According to AM05, Ti3CuZn2 in P4/mmm (remark: doubtful) has a net magnetic moment μ of 0.00 μB/atom.
At the r²SCAN level, orthorhombic PSeV in Immm, No. 71 shows a net magnetic moment μ of 0.26 μB/atom.
At the r²SCAN+rVV10 level, Zn5NiO6 in C2/m (+1.5% shear strain between [100] and [010]) shows a net magnetic moment μ of 0.17 μB/atom.
At the PBEsol+SOC level, tetragonal Co2GaY3 in P4/mmm, No. 123 shows a net magnetic moment μ of 0.16 μB/atom.
According to LDA, hexagonal CoPd5 in P-62m, No. 189 has a net magnetic moment μ of 0.64 μB/atom.
According to r²SCAN-L, trigonal FRuSe in P3m1, No. 156 (at the lattice parameters of RuSF) has a net magnetic moment μ of 0.33 μB/atom.
According to mBEEF, trigonal CuNi2 in P-3m1, No. 164 has a net magnetic moment μ of 0.45 μB/atom.
According to r²SCAN, hexagonal GeNd2Ni2Si in P-6m2, No. 187 has a net magnetic moment μ of 1.11 μB/atom.
At the LDA level, orthorhombic AgTi in Pmma, No. 51 (-2.4% equibiaxial strain in (010)) shows a net magnetic moment μ of 0.34 μB/atom.
According to PBEsol, tetragonal Ni3Pd in I4/mmm, No. 139 (at the lattice parameters of Pt3Pd) has a net magnetic moment μ of 0.65 μB/atom. In experiments on unstrained Ni0.75Pd0.25 (alloy, Fm-3m), the saturation moment per atom is 0.59 μB.
According to r²SCAN+D3(BJ)-ATM, orthorhombic Cl3FK2V in Immm, No. 71 (remark: not the ground state) has a net magnetic moment μ of 0.43 μB/atom.
At the PBEsol level, rutile O2V in P4_2/mnm, No. 136 shows a net magnetic moment μ of 0.33 μB/atom.
At the PBEsol level, Ba2CrSbO6 in Fm-3m (+1.5% biaxial strain in the (111) plane) shows a net magnetic moment μ of 0.30 μB/atom.
According to LDA, tetragonal Co8GeSi in P4/m, No. 83 has a net magnetic moment μ of 0.87 μB/atom.
At the HSE06 level, orthorhombic Co3LaPd2 in Cmmm, No. 65 (-3% [010] uniaxial strain) (remark: doubtful: the cells may be in different spin or electronic states, so their differences needn't come from the stated change) shows a net magnetic moment μ of 0.92 μB/atom.
According to vdW-DF2, tetragonal NiPd2Ta in P4/mmm, No. 123 (-2.4% equibiaxial strain in (001)) has a net magnetic moment μ of 0.16 μB/atom.